Computed values

According to PBEsol, half-Heusler ZrIrAs has a calculated lowest direct band-gap energy E_dir of 0.467 eV.

According to HSE06, Pb3Sn2S4Se (#160) (biaxially strained by +1.6% in the (0001) plane) has a calculated lowest direct band-gap energy E_dir of 0.412 eV.

According to optB88-vdW, BaBe2P2 (#139) has a calculated lowest direct band-gap energy E_dir of 0.367 eV.

At the TASK level, TiIrMgAl (#216) (fixed TiIrZnAl cell) shows a calculated lowest direct band-gap energy E_dir of 1.887 eV.

In the lab, unstrained RbAgZnS2 (alloy, I4/mmm) shows a band gap of 2.05 eV (UV-vis diffuse reflectance). At the DD-r2SCANH+SOC level, RbAgZnS2 (#15) (fixed RbNaZnS2 cell) shows a calculated lowest direct band-gap energy E_dir of 2.670 eV.

At the r2SCAN+rVV10 level, CaScCuTe3 (P21/m) (on the lattice of SrScCuTe3) shows a calculated lowest direct band-gap energy E_dir of 0.443 eV.

At the ωB97X level, Sc2GaN3 (#139) shows a calculated lowest direct band-gap energy E_dir of 6.410 eV.

At the B3PW91 level, ordered BaS0.25Se0.75 (#65) shows a calculated lowest direct band-gap energy E_dir of 3.303 eV.

According to r2SCAN, ordered Rb0.5K0.5BrF (#63) (biaxially strained by +1.5% in the (100) plane) has a calculated lowest direct band-gap energy E_dir of 2.460 eV.

At the HSE06+D3(BJ) level, platinum disulfide (#186) (biaxially strained by +0.8% in the (0001) plane) shows a calculated lowest direct band-gap energy E_dir of 1.865 eV.

According to HSE12, Bi2Ti4O11 (C2/m) (-1% uniaxial strain along [010]) has a calculated lowest direct band-gap energy E_dir of 4.495 eV.

According to HSE06, Al6PAs3Sb2 (#156) has a calculated lowest direct band-gap energy E_dir of 1.160 eV.

According to WC+SOC, SrSe2 (#15) (fixed SrS2 cell) has a calculated lowest direct band-gap energy E_dir of 0.478 eV.

According to HSE06+D3, Al2TeS4 (C2/m) (on the lattice of Ga2TeS4) has a calculated lowest direct band-gap energy E_dir of 2.728 eV.

Measurements on NaF (Fm-3m) find a band gap of 11.6 eV (NaCl structure). According to HSE06, rocksalt sodium fluoride (#225) has a calculated lowest direct band-gap energy E_dir of 8.634 eV.

At the PBEsol level, BeCd4S5 (#82) shows a calculated lowest direct band-gap energy E_dir of 1.521 eV.